DFT results

When As (Pm-3m) is calculated with revPBE, the average electron speed at the Fermi level is 16.05 10⁵ m/s.

When ordered MgSn₀.₅Si₀.₅N₂ (I4̄) (ε_biax = -1% in the (001) plane) is calculated with PBEsol, the volume is 12.1 Å³/atom.

When BiNa₂NbO₆ (R3) is calculated with PBEsol, the unit-cell parameter a is 5.502 Å, the lattice parameter c is 15.71 Å, the crystal density is 5.372 g/cm^3 and the mean NN distance is 2.078 Å.

We ran PET-OMat-S (machine-learned potential) on ordered PbTe₀.₅S₀.₅ (P4/mmm) (pressurized to 1 GPa) and found that its volume is 30.9 Å³/atom.

Experimentally, CaF2 (Fm-3m) has a volume of 13.59 Å³/atom (diffraction). When fluorite CaF₂ is calculated with LDA, the volume is 12.6 Å³/atom.

We ran rVV10 on AlB₂N₃ (Fmm2) and found that its formation energy from the elements is -1.12 eV/atom.

We ran PET-MAD-S 1.6 (machine-learned potential) on N₃NbTaTi (Pmm2) (-2% strain applied along the [001] axis) and found that its volume is 10.3 Å³/atom.

We ran LDA on AlB₃N₄ (Imm2) and found that its calculated energy band gap is 2.60 eV.